Calculated properties

compound, space group, case, method, remark, result, experiment
TiNi, I41/amd, -, DFT-r2SCAN, -, E_form -0.30 eV/atom, TiNi (phase not stated): formation enthalpy -67.8 kJ/mol (298 K)
Th2O2S, P-3m1, (0001) surface, DFT-r2SCAN, -, surface energy γ 0.97 J/m2, -
Ti27S52, "C2, No. 5", -, r2SCAN+rVV10, -, E_form -1.52 eV/atom, -
Hf2W3C5, "P63/mmc, No. 194", -, DFT-r2SCAN, -, E_form -0.46 eV/atom, -
GaAsO4, "C2/m, No. 12", -, DFT-HSE06, -, calculated band gap 3.72 eV, -
MnSb2O6, P-31m, -, r2SCANh, -, max. atomic moment 4.36 μB; saturation magnetization 0.00 T; ferromagnetic stabilization energy relative to the lowest competing magnetic order -4 meV per magnetic atom, "saturation moment per atom 0.5444 μB (powder, in a saturating field, 2.4 K, pulsed-field magnetisation up to 25 T); MnSb2O6 (P321): ordered moment 4.6 μB (for Mn, at 2.6 K, by neutron diffraction, on a powder)"
ScPtGa, "Pnma, No. 62", -, DFT-r2SCAN, -, net spin moment 0.00 Bohr magnetons per atom, -
Rb2Sc6Te9, "P63/mcm, No. 193", -, r2SCAN+rVV10, -, modulus of elasticity in shear 19 GPa; elastic modulus (E) 47 GPa, -
BaSrSi4, "Pnma, No. 62", (001) surface, r2SCAN+rVV10, -, E_vac − E_VBM 3.41 eV, -
Ag2Mg7GeTe10, "P2, No. 3", -, r2SCAN+rVV10, -, net spin moment 0.00 Bohr magnetons per atom, -
Na2SiTe3, "P42/mcm, No. 132", -, DFT-r2SCAN, -, calculated Eg (direct) 0.89 eV, -
beta-Zn2V2O7, -, -, DFT-r2SCAN, -, depth of the hole polaron level 1.73 eV; EST(h⁺) 0.33 eV; O-centered hole polaron level depth 1.73 eV, -
BaCaZn, P4/nmm, -, DFT-r2SCAN, -, K0 19 GPa, -
CuZn2AlSe4, "I-42m, No. 121", (001) surface, DFT-r2SCAN, -, surface energy γ 0.57 J/m2, -
HfNiSi, "Pnma, No. 62", "(101) surface, slab: large", DFT-r2SCAN, -, E_ads(H) from r2SCAN -0.97 eV, -
Tl2CuVSe4, "C2221, No. 20", -, r2SCAN+rVV10, -, crystallographic density Dx 6.78 g cm⁻³; crystal binding energy relative to isolated atoms 3.66 eV/atom, -
Rb2Ir3O8, R-3m, -, DFT-r2SCAN, the magnetic order is undecided, max. atomic moment 0.39 μB; saturation magnetization 0.00 T; absolute DOS spin polarization at EF 0.00 %; ferromagnetic stabilization energy relative to the lowest competing magnetic order -1 meV per magnetic atom, -
SrMgS2, "R-3m, No. 166", -, r2SCAN+rVV10, -, modulus of elasticity in shear 38 GPa; elastic modulus (E) 95 GPa, -
Ni3Al4O9, "C2/m, No. 12", -, DFT-r2SCAN, -, modulus of elasticity in shear 109 GPa; elastic modulus (E) 278 GPa, -
Zn6In5GaAs6Te6, "Pm, No. 6", -, r2SCAN+rVV10, -, E_form -0.44 eV/atom, -
ZnVO3F, Pca21, -, r2SCAN+rVV10, -, E_form -2.44 eV/atom, -
AgMg8Cd7Te16, "P-4, No. 81", -, DFT-r2SCAN, -, crystallographic density Dx 4.74 g cm⁻³; energy above the convex hull of competing phases 28 meV atom⁻¹; crystal binding energy relative to isolated atoms 2.64 eV/atom; Fermi-level density of states 0.33 per eV per atom, -
In2SnO4, "Fd-3m, No. 227", -, DFT-r2SCAN, -, E_form -1.57 eV/atom, -
BeZnGe2As4, "I-4, No. 82", (101) surface, DFT-r2SCAN, may be polar, surface energy γ 0.97 J/m2, -